First-principles data

Ga2SeTe2 [R-3m, no. 166] | rev-vdW-DF2 | formation energy: -0.22 eV atom⁻¹
WTiRu2O8 [P2/m], -0.75% uniaxial strain along [001] | DFT-PBEsol | average DOS within approximately ±0.4 eV of the Fermi level: 0.522 states/eV per atom | strain energy per atom: 0.266 meV per atom | uniaxial stress (tension positive): -0.903 GPa
SnZn2SiO6 [R3, no. 146], -1.2% biaxial strain in the (0001) plane | rigid-ion Morse (force field) | V/N: 10.0 Å^3/atom
Na3LiS4 [P-6m2], -2% uniaxial strain along [0001] | PET-MAD-S 1.6 (machine-learned potential) | strain energy per atom: 1.375 meV per atom | uniaxial stress (tension positive): -1.099 GPa
NbTa2N3 [R32, no. 155] | revPBE | V/N: 11.1 Å^3/atom
LuYSi2O7 [C2/m, no. 12] | WC | average electron effective mass: 0.48 mₑ
rhombohedral potassium niobium oxide [R3m, no. 160], -2.4% uniaxial strain along [11-20] | DFT-PBE | V/N: 13.4 Å^3/atom [experiment: unstrained KNbO3 (P4mm): volume = 12.98 Å³/atom (diffraction)]
Cu2CaSr2Bi2O8 (Bi2212) [I4/mmm, no. 139] | DFT (LDA) | V/N: 13.5 Å^3/atom